First-principles data

According to GGA-PBEsol, a neutral oxygen vacancy (next to 1 Nb and 1 Ta) in K2TaNbO6 [P4/mmm, #123] (cell size N_atoms = 30) has a theoretical widest gap near the Fermi level of 1.854 eV and a theoretical gap between filled and empty levels of 0.000 eV. When undoped KTa0.5Nb0.5O3 (alloy) is measured, the band gap is 3.6 eV.
At the HSE06+D3(BJ) level, Sb6SeTe8 [Cm, #8] shows a theoretical widest gap near the Fermi level of 0.475 eV and a theoretical gap between filled and empty levels of 0.475 eV.
At the r2SCAN meta-GGA level, CoSbS [P213] shows a theoretical widest gap near the Fermi level of 0.823 eV and a theoretical gap between filled and empty levels of 0.823 eV. In the lab, CoSbS (Pbca) shows a band gap of 0.62 eV (single crystal, 10 K, absorption edge in optical conductivity).
According to GGA-PBEsol, a neutral O vacancy (4-fold site) in fergusonite LaNbO4 [C2/c] (24-atom cell) has a theoretical widest gap near the Fermi level of 2.613 eV and a theoretical gap between filled and empty levels of 0.819 eV. Experimentally, undoped LaNbO4 (monoclinic fergusonite, C2/c) has a band gap of 4.35 eV (powder, UV-vis diffuse reflectance).
According to GGA-PBEsol, magnesia [P42/mnm, #136] has a theoretical widest gap near the Fermi level of 3.538 eV and a theoretical gap between filled and empty levels of 3.538 eV. Measurements on MgO (Fm-3m) find a band gap of 7.77 eV (reflectance).
According to r2SCAN+D3(BJ), neutral sulfur on the selenium site in ordered SnS1.5Se0.5 [Imm2, #44] (cell size N_atoms = 24) has a theoretical widest gap near the Fermi level of 1.001 eV and a theoretical gap between filled and empty levels of 1.001 eV.
According to r2SCAN meta-GGA, a neutral scandium vacancy (site 3 of 3) in Sc3InAlN5 [R3m, #160] (cell size N_atoms = 30) (remark: doubtful: the moment doesn't fit the electron count, so bands are partly filled on this k-mesh) has a theoretical widest gap near the Fermi level of 1.944 eV and a theoretical gap between filled and empty levels of 0.000 eV.
At the GGA-PBE level, a neutral H interstitial in GeSi2 [C2/m] (36-atom cell) shows a theoretical widest gap near the Fermi level of 0.274 eV and a theoretical gap between filled and empty levels of 0.000 eV.
At the DFT-LDA level, a neutral tin vacancy in a sheet of stannous oxide (cell size N_atoms = 36) shows a theoretical widest gap near the Fermi level of 2.894 eV and a theoretical gap between filled and empty levels of 0.000 eV.
According to PBEsol0, a nanosheet of W2MoS6 has a theoretical widest gap near the Fermi level of 3.025 eV and a theoretical gap between filled and empty levels of 3.025 eV.
According to HSE06 hybrid DFT, a lead dopant on an indium site in In2GaAlO6 [P-6m2, #187] (1 out of 8) has a theoretical widest gap near the Fermi level of 1.799 eV and a theoretical gap between filled and empty levels of 0.000 eV.
At the GGA-PBEsol level, a nanosheet of ScGe2SbSe5 shows a theoretical widest gap near the Fermi level of 0.741 eV and a theoretical gap between filled and empty levels of 0.741 eV.